Benchmark for AlPt5P (P4/mmm)

Lattice constant a: calculated: r²SCAN 3.915 Å; PBE 3.944 Å; PBEsol 3.901 Å | experiment: 3.896 Å (tetragonal); 3.898 Å (tetragonal 1-5-1 layered structure, 300 K, synchrotron powder XRD)
Lattice constant c: calculated: r²SCAN 6.828 Å; PBE 6.87 Å; PBEsol 6.793 Å | experiment: 6.806 Å (tetragonal 1-5-1 layered structure, 300 K, synchrotron powder XRD)